| Crystal | Space group | Case | observed | Method | Result |
|---|---|---|---|---|---|
| Cu3Au-type La<sub>3</sub>In | - | - | band gap = 0 eV (a metal, no gap) | r2SCAN+rVV10 | calculated band gap 0.00 eV |
| orthorhombic AlSbO<sub>4</sub> (aluminum antimonate) | Cmm2, No. 35 | - | - | r²SCAN | volume 10.2 Å³ per atom |
| K2CdSnTe2Se2 | Fmm2 | - | - | HSE | energy of formation -0.84 eV per atom |
| orthorhombic Bi1 Cs2 Sb1 | P2<sub>1</sub>2<sub>1</sub>2<sub>1</sub>, No. 19 | temperature: 300 | - | Boltzmann equation in PET-MAD, on a structure that the potential relaxed and DFT didn't | share of the lattice thermal conductivity that is tunnelling between modes at 300 K by the Boltzmann equation in a learned potential 30.81 %; share of the heat-carrying phonons' scattering that is by four-phonon collisions at 300 K by the Boltzmann equation in a learned potential 21.8 %; free path beyond which half of the heat is carried at 300 K by the Boltzmann equation in a learned potential 5.5 nm; lattice thermal conductivity along a at 300 K by the Boltzmann equation in a learned potential 0.15 W/(m K); lattice thermal conductivity along b at 300 K by the Boltzmann equation in a learned potential 0.29 W/(m K); lattice thermal conductivity along c at 300 K by the Boltzmann equation in a learned potential 0.17 W/(m K) |
| CaIn2SnN4 | Pmn21 | - | - | r²SCAN | net moment 0.00 μB per atom |
| orthorhombic Cu2 La2 O5 | Pnma, No. 62 | temperature: 300 | - | r2SCAN+U | share of the heat-carrying phonons' scattering that is by four-phonon collisions at 300 K by the Boltzmann equation in r2SCAN+U 4.4 %; free path beyond which half of the heat is carried at 300 K by the Boltzmann equation in r2SCAN+U 90.0 nm |
| tetragonal Ag2 Cd1 O4 Si1 (301) | I-4, No. 82 | - | - | r²SCAN | surface energy 0.70 J/m² |
| monoclinic Ag2 La1 O4 | C2/c, No. 15 | - | - | r²SCAN | net moment 0.00 μB per atom |
| B-type samarium oxide | - | - | shear modulus = 54.8 GPa (polycrystal, room-temperature moduli extrapolated linearly to zero porosity), Young's modulus = 145 GPa (polycrystal, room-temperature moduli extrapolated linearly to zero porosity) | r²SCAN | shear modulus 60 GPa; Young's modulus 158 GPa |
| tetragonal H4 O2 Sr1 Y2 | I4/mmm, No. 139 | - | - | r²SCAN | shear modulus 45 GPa; Young's modulus 112 GPa |
| hexagonal N2 Ta1 Ti1 | P6<sub>3</sub>/mmc, No. 194 | - | - | GGA-PBEsol | energy of formation -1.58 eV per atom |
| trigonal Ca2 S3 Y1 (10-12) | P-3m1, No. 164 | - | - | r2SCAN+rVV10 | work function 2.14 eV |
| tetragonal Ge1 Tc6 V1 | P4/mmm, No. 123 | no spin | - | r²SCAN | energy of formation -0.05 eV per atom |
| orthorhombic SiSe (silicon monoselenide) | Cmc2<sub>1</sub>, No. 36 | (111)-oriented surface | - | r2SCAN+D4 | surface energy 0.17 J/m² |
| tetragonal Bi2 Na3 Sn1 | P4/mmm, No. 123 | - | - | r2SCAN+rVV10 | density 6.20 g/cm³; energy above competing phases 41 meV/atom; cohesive energy 2.31 eV/atom; states at Fermi level 0.39 per eV per atom |
| Si20BC18N | Pmm2 | (100) surface | - | r²SCAN | work function 4.94 eV |
| orthorhombic K2 S4 Se1 | P2<sub>1</sub>2<sub>1</sub>2<sub>1</sub>, No. 19 | - | - | a learned potential, on a structure that the potential relaxed and DFT didn't | volume by a learned potential, on a structure that it relaxed and DFT didn't 30.51 Å³ per atom; formation energy by a learned potential, on a structure that it relaxed and DFT didn't -0.624 eV per atom; energy above rivals by a learned potential, on a structure that it relaxed and DFT didn't 79 meV per atom |
| tetragonal Be4 O9 V2 | P-4, No. 81 | - | - | r²SCAN | density 2.91 g/cm³; cohesive energy 5.97 eV/atom |
| BaRh2B2 | I4/mmm | - | volume = 17.24 Å³/atom (diffraction) | r²SCAN | volume 17.5 Å³ per atom |
| rhombohedral In3 Li3 Ni4 Sn1 Ti4 | R3m, No. 160 | - | - | r2SCAN+rVV10 | energy of formation -0.40 eV per atom |
| monoclinic Br1 Cl1 F4 V2 | P2/m, No. 10 | - | - | r2SCAN+U+rVV10 | bulk modulus 47 GPa |
| triclinic Ga1 Ge1 Li1 O6 Ti1 | P1, No. 1 | - | - | r²SCAN | volume 10.3 Å³ per atom |
| triclinic N1 O3 Sm1 W1 | P-1, No. 2 | - | - | r²SCAN | bulk modulus 133 GPa |
| rhombohedral Ac2 O8 Si2 Sr1 | R-3m, No. 166 | - | - | r2SCAN+rVV10 | volume 13.5 Å³ per atom |